1. C15 LaPt2 [Fd-3m]: SCAN volume 19.4 Å³ per atom; vs measured: volume 19.43 Å³/atom (diffraction)
2. galenobismutite (PbBi<sub>2</sub>S<sub>4</sub>): vdW-DF3-opt2 volume 24.9 Å³ per atom; vs measured: volume 24.86 Å³/atom (diffraction)
3. A15 V<sub>3</sub>Sn: HSE06 hybrid DFT volume 16.5 Å³ per atom; vs measured: volume 15.39 Å³/atom (diffraction)
4. beta-UO3 [P21]: DFT-LDA (remark: it relaxed far from the starting structure) volume 13.7 Å³ per atom; vs measured: UO3 (Pm-3m): volume 18.06 Å³/atom (diffraction)
5. K2EuGeSe5 [P21/c]: vdW-DF2 (remark: it relaxed far from the starting structure) volume 31.8 Å³ per atom; vs measured: volume 29.22 Å³/atom (167 K, diffraction)
6. BaSn<sub>5</sub> [#191]: r2SCAN meta-GGA volume 30.5 Å³ per atom
7. NaB<sub>15</sub> [#74]: HSE06 hybrid DFT volume 7.8 Å³ per atom; vs measured: volume 7.92 Å³/atom (diffraction)
8. Magnéli phase V<sub>5</sub>O<sub>9</sub> [#2]: r2SCAN+rVV10 volume 9.9 Å³ per atom; vs measured: volume 10.09 Å³/atom (diffraction)